Computed values

triclinic Al7InAu8Na2 in P1 by DFT-r2SCAN -> lowest optical vibration 36 cm⁻¹, highest vibration at Γ, without the longitudinal shift 378 cm⁻¹, frequency of Na in step with its own copies 80 cm⁻¹
tetragonal SnCa3Se4 in P4/mmm by DFT-HSE06 -> calculated band gap 0.65 eV
trigonal InCaSeBr3 in P3m1 by r2SCAN+rVV10 -> volume 32.0 Å³/atom
monoclinic IrThY3Br5 in Cm by r2SCAN+rVV10 -> volume 30.6 Å³/atom
cubic K4H3Cl in Pm-3m by the Bethe-Salpeter equation (on r2SCAN's bands) -> binding energy of the lowest singlet exciton by the Bethe-Salpeter equation 1.076 eV, height of the first bright exciton above the lowest singlet 0.000 meV, total oscillator strength of the first bright exciton 6.53 per nm³, height of the lowest singlet exciton above the lowest triplet 464.0 meV
chalcopyrite SnZnP2 by DFT-r2SCAN -> static permittivity 12.8; vs lab value: static permittivity = 10 (chalcopyrite, 300 K)
monoclinic Au4Sc in P21/m by DFT-r2SCAN -> energy of formation -0.56 eV/atom; vs lab value: Au4Sc (I4/m): formation enthalpy = -286.5 kJ/mol (high-temperature direct synthesis calorimetry)
Li2CoRhO4 in R-3m by r2SCAN+rVV10 -> highest vibration at Γ, without the longitudinal shift 628 cm⁻¹, frequency of the strongest infrared line 503 cm⁻¹, share of the strongest infrared line in the strength of all 57 %, strength of the strongest infrared line 2923 km/mol per formula unit, strength per volume of all the infrared lines 75.01 km/mol per Å³
YHgTlPb in P4/mmm by DFT-r2SCAN -> volume 26.1 Å³/atom
orthorhombic NbO2 in Pbcn, wavelength: 633, thickness: 200 by PBEsol, for the best-conducting or the mean polarisation -> energy of the lowest plasmon for the best-conducting or the mean polarisation 2.91 eV
rhombohedral Nb3K4SbO12 in R3m by DFT-r2SCAN -> electronic permittivity 4.75, lowest optical vibration at Γ 127 cm⁻¹, highest vibration at Γ, with the longitudinal shift 880 cm⁻¹, mean frequency of the polar vibrations 216 cm⁻¹
monoclinic WSnO4 in Cc by a calculation of effective masses (r2SCAN on HSE06's structure, without spin-orbit coupling) -> mean hole mass in r2SCAN 0.70 mₑ, density-of-states mass of the electrons 5.43 mₑ, electron mass in the lightest direction 0.80 mₑ, electrons' distance to the next band at their edge 0.76 eV, density-of-states mass of the holes 0.82 mₑ, hole mass in the lightest direction 0.36 mₑ
ScTaC2 in R-3m by DFT-r2SCAN -> density 8.87 g/cm³, cohesive energy 7.63 eV/atom, states at Fermi level 0.12 per eV per atom
HCl in P213 by r2SCAN+D4 -> volume 19.2 Å³/atom; vs lab value: HCl (Cmc21): volume = 19.77 Å³/atom (diffraction)
rhombohedral KIO3 in R3 by DFT-r2SCAN -> net moment 0.00 μB/atom
hexagonal SnIrLu in P-62m by r2SCAN+rVV10, for the best-conducting or the mean polarisation -> energy of the lowest plasmon for the best-conducting or the mean polarisation 16.35 eV
PdPt3 in P63/mmc by DFT-r2SCAN -> energy of formation 0.03 eV/atom
tetragonal Zn2GeSe4 in I-4 by DFT-r2SCAN -> static permittivity behind the polarons 10.2
Cs2Sr2BiAs in P4mm, element: Sr by PBEsol, harmonic -> frequency of the lowest optical phonon at the zone's centre by PBEsol (negative if imaginary) 26 cm⁻¹, highest phonon at Γ without the LO shift by PBEsol 141 cm⁻¹, lowest phonon among the waves that double the cell (negative if imaginary) by PBEsol 12 cm⁻¹, most imaginary phonon (negative, or 0 if there is none) by PBEsol 0 cm⁻¹, top of the phonon spectrum by PBEsol 155 cm⁻¹, mean phonon frequency by PBEsol 76 cm⁻¹
monoclinic H3F6N in P21 by DFT-HSE06 -> calculated least direct gap 9.34 eV
orthorhombic Nb3Li2Si4 in Amm2 by DFT-PBEsol -> volume 14.1 Å³/atom
hexagonal Cu2Ba2K3 in P-6m2 by phonons alone in r2SCAN, at 300 K -> mean free path of electrons at 300 K in r2SCAN 16.8 nm
orthorhombic HoLa3O4Te2 in Amm2, temperature: 300 by DFT-r2SCAN -> lattice thermal conductivity in its best direction at 300 K by the Boltzmann equation in r2SCAN 4.77 W/(m K), mean lattice thermal conductivity with one isotope of each element at 300 K by the Boltzmann equation in r2SCAN 3.79 W/(m K), share of the heat-carrying phonons' scattering that is by four-phonon collisions at 300 K by the Boltzmann equation in r2SCAN 8 %, free path beyond which half of the heat is carried at 300 K by the Boltzmann equation in r2SCAN 13.9 nm, lattice thermal conductivity along a at 300 K by the Boltzmann equation in r2SCAN 4.77 W/(m K), lattice thermal conductivity along b at 300 K by the Boltzmann equation in r2SCAN 4.67 W/(m K)
LiCaAlN2 in P3m1 by DFT-HSE06 -> calculated band gap 3.19 eV
Pb4SnSe5 in I4/m by r2SCAN+rVV10 -> energy of formation -0.62 eV/atom
tetragonal SrHBr in P4/nmm by r2SCAN+rVV10 -> energy of formation -1.63 eV/atom
Mo2CH in P4/mmm by DFT-r2SCAN -> density 8.84 g/cm³, energy above competing phases 141 meV/atom, cohesive energy 5.32 eV/atom, states at Fermi level 0.49 per eV per atom
orthorhombic ZrBaO3 in Imma by DFT-r2SCAN -> electronic permittivity 4.48, lowest optical vibration at Γ 4 cm⁻¹, highest vibration at Γ, with the longitudinal shift 799 cm⁻¹, mean frequency of the polar vibrations 128 cm⁻¹; vs lab value: ZrBaO3 (Pm-3m): electronic permittivity = 4
trigonal Rb3C2N2Br in P-3m1 by DFT-HSE06 -> calculated least direct gap 6.62 eV
λ-NdBO3 by DFT-r2SCAN -> energy of formation -3.29 eV/atom
alpha-MnS in Fm-3m, transition: Néel by r2SCAN linear response -> Curie-Weiss temperature by linear response -484 K, magnon bandwidth by linear response 35 meV, magnon speed by linear response 15.6 km/s; vs lab value: Curie-Weiss temperature = -528 K (fcc magnetic ion lattice)
cubic CuPd2Li in Fm-3m by DFT-r2SCAN -> net moment 0.00 μB/atom